DFT results

mercury chromium selenide in Fd-3m
functional: r2SCAN
m(Cr): 2.95 μB
m(Se): -0.10 μB
measured: ordered moment 3 μB (for Cr, 2 K, saturation magnetization per Cr ion)

MgV4Ir5 in P4/mmm
functional: r2SCAN
density of states at the Fermi level: 0.68 per eV per atom

Y3Ru2Sn7 in Cmmm
functional: r2SCAN
average volume of yttrium atoms by Bader partitioning: 17.9 Å3
average volume of ruthenium atoms by Bader partitioning: 23.3 Å3
average volume of tin atoms by Bader partitioning: 27.3 Å3

ScRu2Ge2 in I4/mmm
functional: r2SCAN
CIE L*: 72
a*: 2
b*: 1
chroma in the CIE L*a*b* colour space: 2

Nb3TeI7 in P63mc
functional: r2SCAN+rVV10
CBM effective mass: 1.40 m_e

trimanganese carbide in Cmcm
functional: r2SCAN
logarithmic derivative of the magnetic moment with respect to volume: 1.26
B: 106 GPa

W3MoTe8 in P-6m2
functional: r2SCAN+rVV10
Te 5p electron count per atom (filled states): 4.1
centroid of the occupied Te 5p PDOS (E_VBM = 0): -3.25 eV

Y3NiAlS7 in P63
functional: r2SCAN
Y 4d electron count per atom (filled states): 1.7
Ni 3d electron count per atom (filled states): 8.5
centroid of the occupied Ni 3d PDOS (E_VBM = 0): -2.22 eV
Al 3p electron count per atom (filled states): 1.6
S 3p electron count per atom (filled states): 4.8
centroid of the occupied S 3p PDOS (E_VBM = 0): -2.50 eV

NiPt3O6 in Cmmm
functional: r2SCAN+U
elastic constant C44: 30.7 GPa
elastic constant C55: 68.9 GPa
elastic constant C66: 102 GPa

Na2Ca3PuO6 in C2/m
functional: r2SCAN+U
first-neighbor distance r(Pu–O): 2.25 angstrom
first-neighbor distance r(Ca–O): 2.32 angstrom
first-neighbor distance r(Na–O): 2.46 angstrom

MgIrGa in I212121, Ir-193 Mossbauer data
functional: r2SCAN
Ir Mössbauer isomer shift with respect to iridium metal: -0.28 mm/s

CaMg5Cl12 in C2/m
functional: r2SCAN+rVV10
average volume per atom: 23 Å³ per atom

Hf2RuIn in P4/mmm
functional: r2SCAN
EFG tensor eigenvalue V_zz for Hf: 4.27 ×10²¹ V/m²
Hf-site field-gradient asymmetry parameter: 0.00
absolute value of eQV_zz/h at the hafnium nucleus: 348 MHz
highest nuclear quadrupole resonance frequency of hafnium: 74.5 MHz
EFG tensor eigenvalue V_zz for Ru: 3.23 ×10²¹ V/m²
Ru-site field-gradient asymmetry parameter: 0.00

YAgSe2 in Cm
functional: r2SCAN
energy offset between the first and second valence bands: 0.15 eV

K2LiPbBr5 in Cmc21
functional: r2SCAN+rVV10
EFG tensor eigenvalue V_zz for Li: 0.108 ×10²¹ V/m²
Li-site field-gradient asymmetry parameter: 0.28
absolute value of eQV_zz/h at the lithium nucleus: 0.104 MHz
highest nuclear quadrupole resonance frequency of lithium: 0.053 MHz
EFG tensor eigenvalue V_zz for Pb: -11.2 ×10²¹ V/m²
Pb-site field-gradient asymmetry parameter: 0.40

Ti6Zn7 in R-3m
functional: r2SCAN
density of states at the Fermi level: 0.60 per eV per atom

Ca2RhAgN in P4/mmm
functional: r2SCAN
elastic constant C11: 127 GPa
elastic constant C12: 24.2 GPa
elastic constant C13: 47.8 GPa
elastic constant C33: 321 GPa
elastic constant C44: 31.7 GPa
elastic constant C66: 29.0 GPa

HfOsP in P-62m
functional: r2SCAN
density of states at the Fermi level: 0.62 per eV per atom

NiRh6Ir in C2/m
functional: r2SCAN
worst-axis resistivity scaling figure of merit ρ_0 × λ: 8.74 ×10⁻¹⁶ Ω m²

Ba6ZnMn2Cl6F12 in P-3
functional: r2SCAN+U
net spin moment: 0.4 μB/atom

Ti3MoPd2 in Cmmm
functional: r2SCAN
Ti 3d electron count per atom (filled states): 2.8
titanium 3d band centre (filled states only, Fermi level at zero): -2.13 eV
Mo 4d electron count per atom (filled states): 5.6
molybdenum 4d band centre (filled states only, Fermi level at zero): -2.00 eV
Pd 4d electron count per atom (filled states): 9.2
palladium 4d band centre (filled states only, Fermi level at zero): -4.16 eV

Ca2MnAl2Si3O13 in P21/m
functional: r2SCAN+U
saturation magnetic polarisation J_s: 0.15 T

Sc2FeCo2 in Immm
functional: r2SCAN
largest sphere-integrated spin magnetisation: 2.72 μB

Hf3NbRu4 in Pmmm
functional: r2SCAN
real part of the dielectric function at 633 nm: 11
optical dielectric constant (imaginary part, 633 nm): 25

SrCa2Ag2 in P4/mbm
functional: r2SCAN
d_NN(Ag–Ag): 2.89 angstrom
first-neighbor distance r(Ca–Ag): 3.25 angstrom
first-neighbor distance r(Sr–Ag): 3.31 angstrom

CsYZnO3 in Cmcm
functional: r2SCAN
average volume of cesium atoms by Bader partitioning: 34.2 Å3
average volume of yttrium atoms by Bader partitioning: 12.7 Å3
average volume of zinc atoms by Bader partitioning: 10.8 Å3
average volume of oxygen atoms by Bader partitioning: 17.0 Å3

C22H30CuN4O14S2 in P-1
functional: r2SCAN+rVV10 shifted to the HSE06 gap
lowest photon energy with direct absorption coefficient α_dir ≥ 1 μm⁻¹: 5.25 eV
computed absorption edge offset above E_g: 1.15 eV
lowest photon energy with direct absorption coefficient α_dir ≥ 10 μm⁻¹: 6.23 eV
α at 589 nm (direct transitions only): 0.00 per μm
ideal PCE at 0.5 μm absorber thickness (direct transitions only): 0.0 %

ScMg2Ag8 in C2/m
functional: r2SCAN
width of the hyperbolic frequency range: 0.00 eV
average interband ε₂ between 800 and 2500 nm: 47

CsRbOsF6 in P312, 189Os Mössbauer spectrum
functional: r2SCAN
Os IS (vs. 189Ir source): 1.55 mm/s

C16H32CuN14O6 in P-1
functional: HSE06
largest sphere-integrated Cu moment magnitude: 0.70 μB

Ca2PtAu3Ga4 in P-4m2
functional: r2SCAN
Ga 4p electron count per atom (filled states): 2.5
gallium 4p band centre (filled states only, Fermi level at zero): -3.32 eV

MgVSi2O6 in C2/c
functional: r2SCAN+U
effective electron mass at 2° to the ab-plane normal: 0.45 m_e
m_e* along b: 0.47 m_e
m_e* at 2° from a: 0.48 m_e